How well do first-principles methods describe monoclinic HoP5O14 (C2/c)?

Volume
- calculated, r²SCAN: 12.76 Å³/atom
- measured: 12.77 Å³/atom (diffraction)